SmGaS3 (Pnma) / DFT (r2SCAN) / bulk modulus 52 GPa
ordered Mg0.2Cd0.8Se (I-4) / r²SCAN+rVV10 / bulk modulus 53 GPa
rocksalt BaSe / r²SCAN+rVV10 / bulk modulus 41 GPa [expt.: bulk modulus 41.5 GPa]
Sc4Ir7As6 (Im-3m) / DFT (r2SCAN) / bulk modulus 187 GPa
CrB-type CaSi (Cmcm) / DFT (PBEsol) / bulk modulus 57 GPa
CsCuO2 (R-3) / r²SCAN+U / bulk modulus 17 GPa
Cu3VTeS3 (R3m) / r²SCAN+rVV10 / bulk modulus 48 GPa
MgAl3SiAs5 (C2221) / DFT (r2SCAN) / bulk modulus 72 GPa
TaOBr3 (P21/m) / r²SCAN+rVV10 / bulk modulus 27 GPa
Cd2AsI (P-4m2) / r²SCAN+rVV10 / bulk modulus 37 GPa
SrPd2Al2 (I4/mmm) / DFT (r2SCAN) / bulk modulus 71 GPa
KPdSe2 (R-3m) / DFT (r2SCAN) / bulk modulus 29 GPa
Mg2IrAg (P4/mmm) / DFT (r2SCAN) / bulk modulus 97 GPa
MnHg2In4Sn2 (C2/m) / DFT (r2SCAN) / bulk modulus 39 GPa
LiBeAs (P4/nmm) / DFT (r2SCAN) / bulk modulus 57 GPa
FeCoSi2 (R3) / DFT (r2SCAN) / bulk modulus 235 GPa
NaCa3Zr4N8 (R-3m) / DFT (r2SCAN) / bulk modulus 162 GPa
Cr2Co4Ga7 (R-3m) / DFT (r2SCAN) / bulk modulus 136 GPa
Ag6SiO4(SO4) (I41/amd) / r²SCAN+rVV10 / bulk modulus 94 GPa
CaTi2O4-type MgCr2O4 / r²SCAN+U / bulk modulus 202 GPa [expt.: bulk modulus 185.4 GPa (with its pressure derivative fixed at 4, by x-ray diffraction under pressure)]
Mg2PdAgGeSb (I212121) / r²SCAN+rVV10 / bulk modulus 81 GPa
BaAg2P4 (Fddd) / r²SCAN+rVV10 / bulk modulus 69 GPa
Ra2GeO4 (Pnma) / DFT (r2SCAN) / bulk modulus 67 GPa
YMgSi (P63/mmc) / DFT (r2SCAN) / bulk modulus 66 GPa
K6Ta3Nb3O12(BO3)4 (Pmc21) / DFT (r2SCAN) / bulk modulus 147 GPa
Sr6PbFe4O10Br4Cl2 (P-4m2) / r²SCAN+U / bulk modulus 42 GPa
MgSc2O4 (Fd-3m) / DFT (r2SCAN) / bulk modulus 156 GPa
YPd3S4 (Pm-3n) / DFT (r2SCAN) / bulk modulus 116 GPa
Be3SiAs2Se2 (Pmc21) / DFT (r2SCAN) / bulk modulus 81 GPa
Li2NbVS4 (Pmma) / r²SCAN+rVV10 / bulk modulus 78 GPa
Sc3ZnN (Pm-3m) / DFT (r2SCAN) / bulk modulus 114 GPa
V2Te2O7F2 (P-1) / r²SCAN+U+rVV10 / bulk modulus 51 GPa